r²SCAN run on Cr3Si-type Nb3Si, under uniaxial strain of +0.5% in the [110] direction finished: V/N = 17 Å3/atom; vs experiment: unstrained Nb3Si (Pm-3m): volume = 18.79 Å³/atom (diffraction)
PET-MAD-S 1.6 (machine-learned potential) run on ordered GeS0.2Se0.4Te0.4 [#8] finished: V/N = 25 Å3/atom
SCAN run on L12 PdCu3, under an applied pressure of 3 GPa finished: V/N = 12 Å3/atom; vs experiment: PdCu3 (Pm-3m) at ambient pressure: volume = 12.56 Å³/atom (diffraction)
GFN1-xTB (tight binding) run on ordered W0.75Mo0.25Se2 [#187] (remark: doubtful: it relaxed to a cell whose proportions differ from the given one's by over 8%) finished: V/N = 19 Å3/atom
r²SCAN run on Pb5SnS5Se [#156], ε_biax = +1.2% in the (0001) plane finished: V/N = 27 Å3/atom
revTPSS run on IrO2 [#136] finished: V/N = 11 Å3/atom; vs experiment: volume = 10.68 Å³/atom (diffraction)
r²SCAN run on La2Ru3Co [#166] finished: V/N = 18 Å3/atom
GGA-PBEsol run on CsSrAs [#129] finished: V/N = 40 Å3/atom
GGA-PBEsol run on ordered Ca2N2Se0.5S0.5 [#5] finished: V/N = 17 Å3/atom
r²SCAN run on PbZn3S2Se2 [#6] finished: V/N = 24 Å3/atom
GGA-PBEsol run on AlPO4 [P21] finished: V/N = 16 Å3/atom; vs experiment: AlPO4 (P3121): volume = 12.86 Å³/atom (diffraction)
GGA-PBEsol run on CdIn2GeSb2As2 [#42] finished: V/N = 30 Å3/atom